PtNi3Si4 [Pm], -1.5% uniaxial strain along [010]; PBE; volume: 13 Å³ per atom
rutile WO₂; PBE; volume: 11 Å³ per atom; vs measured: WO2 (P21/c): volume 11.09 Å³/atom (diffraction)
Sb₂Se₃ [No. 62]; r²SCAN+D3(BJ) (remark: doubtful: it includes the strain energy of another functional's geometry); formation energy: -0.3 eV per atom; vs measured: formation enthalpy -127.9 kJ/mol (powder, 298.15 K, direct-synthesis block calorimetry)
InH₂Cl [No. 191]; PET-OMAD-S (machine-learned potential); formation energy: 0.1 eV per atom
Eu₃Co₁₁C₄ [No. 191]; PBE+U; largest spin moment on one atom: 6.740 μB
Ba₂SrTi₃O₉ [No. 38], -2.25% uniaxial strain along [100], other dimensions held; r2SCAN; mean distance to the nearest neighbour: 2.066 Å; shortest distance from Sr to its first shell of neighbours: 2.693 Å; longest distance from Sr to its first shell of neighbours: 2.970 Å
AgCrP₂Se₆ [No. 5]; PBE0; largest spin moment on one atom: 3.163 μB
Ti₄MoAl₃ [No. 8], -1% biaxial strain in the (100) plane; PET-OMAD-S (machine-learned potential); energy relative to the unstrained cell: 1.986 meV/atom; mean in-plane stress, positive in tension: -2.131 GPa
ordered In₀.₇₅Ga₀.₂₅P [No. 160], -2.4% biaxial strain in the (0001) plane; PBEsol; volume: 23 Å³ per atom
Nb₃CoNi₄Si₄ [No. 6]; PBEsol; formation energy: -0.7 eV per atom
wurtzite MgTe [P63mc], -2% biaxial strain in the (11-20) plane; PBEsol (remark: without LO-TO splitting); highest zone-center phonon: 264 cm⁻¹
Ta2V3CN4 [Cm]; PET-MAD-S 1.6 (machine-learned potential) (remark: without LO-TO splitting); highest zone-center phonon: 670 cm⁻¹